Computed values

1. orthorhombic perovskite BTO, ε_biax = -1% in the (100) plane: r²SCAN computed smallest direct gap 2.834 eV [measured: unstrained BaTiO3 (tetragonal, P4mm): smallest direct gap 3.13 eV (single crystal, 298 K, from k^2 extrapolation, optical absorption edge)]
2. epsilon-iron monosilicide (P2_13): GW (G0W0 from PBE) computed smallest direct gap 0.298 eV [measured: smallest direct gap 0.07 eV (cubic FeSi (B20), single crystal, 7 K, spectroscopic ellipsometry)]